Simulation summary

Task: estimate the LDA result for Mn3Pt12Ga (space group P4/mmm).
Answer: density of electronic states g(E) within roughly 0.4 eV on either side of the Fermi level 0.779 states/eV per atom, spin polarisation near the Fermi level 31.36 % and maximum site-projected spin moment 3.685 Bohr magnetons

Q: What does HSE06 give for GST-124 (space group C2/m, no. 12)?
A: The calculated bandgap is 0.6 eV.

Q: What does PET-MAD-S 1.6 (machine-learned potential) give for a (101̄1)-oriented surface of Mg₂Rh₃Ge₂ (space group R3̄m, no. 166) (7.2 Å film)?
A: The γ_surf is 1.6 J/m².

Task: estimate the mTASK result for a two-dimensional structure of NbS₂H (space group R3m, no. 160) (4 layers) (remark: doubtful).
Answer: VBM depth below vacuum 6.5 eV

Task: estimate the r2SCAN+D3(BJ)-ATM result for Ti₅O (space group C2/c, no. 15).
Answer: density of electronic states g(E) within roughly 0.4 eV on either side of the Fermi level 0.761 states/eV per atom

Q: What does PET-OMAD-S (machine-learned potential) give for double perovskite Ba₂CaReO₆ (space group I4/m, no. 87)?
A: The V/N is 14 Å^3/atom.
As measured, it has a volume of 14.56 Å³/atom (diffraction).

Q: What does MACE-MPA-0 (machine-learned potential) give for a (110)-oriented surface of TiPt₂Cu (space group P4/mmm, no. 123) (11.4 Å film)?
A: The γ_surf is 1.4 J/m².

Q: What does LDA give for a (100)-oriented surface of LaCuCoP₂ (space group I4̄m2, no. 119) (7.9 Å film) (remark: doubtful: it includes the strain energy of another functional's geometry)?
A: The γ_surf is 1.4 J/m².

Q: What does PBEsol give for a (100)-oriented surface of SrCaTe₄ (space group P4/nbm, no. 125) (6.8 Å film)?
A: The CBM depth below vacuum is 4.0 eV.

Q: What does PBEsol give for Ga_Si (site 2 of 5) in GeSi₅ (space group P6̄m2, no. 187) (1 in 40)?
A: The substitutional energy is 0.3 eV.

Task: estimate the HSE06 result for a (100)-oriented surface of RuIn₃ (space group Pnma, no. 62) (3.6 Å film) (remark: doubtful: it includes the strain energy of another functional's geometry).
Answer: γ_surf 0.8 J/m²

Task: estimate the vdW-DF result for a (100)-oriented surface of V₄W₅ (space group I4/mmm, no. 139) (9.2 Å film).
Answer: work function Φ 3.2 eV

Task: estimate the r2SCAN result for a (010)-oriented surface of In₃Al₂P₅ (space group C2/m, no. 12) (7.5 Å film).
Answer: calculated bandgap 0.0 eV
Experimentally, In3Al2P5 (alloy, P63mc) has a band gap of 2.23 eV (nanostructure, 300 K, photoluminescence).

Q: What does PBEsol+SOC give for beta-UCdO₄?
A: The calculated widest DOS gap near the Fermi level EF is 1.612 eV and the calculated highest occupied to lowest unoccupied eigenvalue gap is 1.612 eV.

Task: estimate the HSE06 result for the (010) surface of Ca2Bi3 (space group C2/m) (9.0 Å film).
Answer: calculated bandgap 0.0 eV

Q: What does r2SCAN+SOC give for a (001)-oriented surface of Ti₃Rh₂Pt₂ (space group C2/m, no. 12) (12.6 Å film) (remark: doubtful: it includes the strain energy of another functional's geometry)?
A: The γ_surf is 2.1 J/m².